| crystal | symmetry | system | experimental value | method | result |
|---|---|---|---|---|---|
| Zr2SiN4 | Cc, No. 9 | - | - | SevenNet-0 (machine-learned potential) | volume 12 Å³/atom |
| W3MoS7Te | - | sheet, -1.2% biaxial strain in its plane | - | r²SCAN | mean distance to the nearest neighbour 2.422 Å; height between the outermost atoms 3.645 Å; shortest distance from Mo to its first shell of neighbours 2.393 Å; longest distance from Mo to its first shell of neighbours 2.412 Å |
| hexagonal GaN | - | - | formation enthalpy -100 kJ/mol, or -0.54 eV/atom | WC | energy of formation -0.8 eV/atom |
| zinc-blende CdS | F-43m | +0.75% biaxial strain in the (110) plane | unstrained CdS (P63mc): hole mass 0.8 m_e (density-of-states) | GGA-PBEsol | hole mass (harmonic mean over directions) 0.269 m_e; energy relative to the unstrained cell 0.573 meV/atom; mean in-plane stress, positive in tension 0.683 GPa |